formula, symmetry, system, measured, theory, remark, result
1T-FeCl2, P-3m1, -, FeCl2 (R-3m): volume = 21.91 Å³/atom (diffraction), vdW-DF, -, cell volume per atom 22.8 Å³ per atom
AuCu3-type Tl3Y, Pm-3m, -, -, r²SCAN, -, Poisson's ratio (Voigt–Reuss–Hill average) 0.352; vL (polycrystal) 2.688 km/s; shear sound speed (polycrystalline) 1.284 km/s; θD from the mean sound velocity 144.7 K
Al2CuPt, P3m1, -, -, LDA, -, density of states within about 0.2 eV of the Fermi energy 0.382 states/eV per atom; mean magnitude of the group velocity on the Fermi surface 6.915 10⁵ m/s
Sn2InAu9, P2, biaxially strained by +3.6% in the (001) plane, -, PBEsol, -, density of states within about 0.4 eV of the Fermi energy 0.330 states/eV per atom; direction-averaged in-plane stress σip (positive for tension) 2.657 GPa
NaInSe2, R-3m, +2.4% uniaxial strain along [1-100], -, PBE, -, calculated Eg 1.01 eV
WPbS2Te2, P3m1, -, -, rev-vdW-DF2, -, volumetric mass density 8.157 g/cm3; average nearest-neighbor distance 2.858 Å; unit-cell edge length a 3.276 Å; unit-cell parameter c 15.56 Å; mean bond length between the Pb site and its 12 nearest neighbours 3.429 Å
theta-Al2O3, C2/m, -0.5% uniaxial strain along [010], -, PBE, -, "strain energy per atom 0.248 meV atom⁻¹; σ (uniaxial, tension positive) -1.663 GPa"
W2MoTe2SSe3, -, "sheet, +1.5% biaxial strain in its plane", -, PBE, -, calculated Eg 1.23 eV
MgZn7O8, Pm, -, -, WC, -, calculated lowest direct bandgap 1.063 eV
Ni5SrP3, Cmcm, -, -, PBE, -, unit-cell edge length a 3.611 Å; b-axis length 11.75 Å; unit-cell parameter c 11.58 Å
Nb5N6, P63/mcm, "-2.4% biaxial strain in the (10-10) plane, other dimensions held", -, PBE, doubtful, strain energy per atom 28.44 meV atom⁻¹
AuCoVY, Amm2, external pressure of 5 GPa, -, PBE, -, cell volume per atom 18.1 Å³ per atom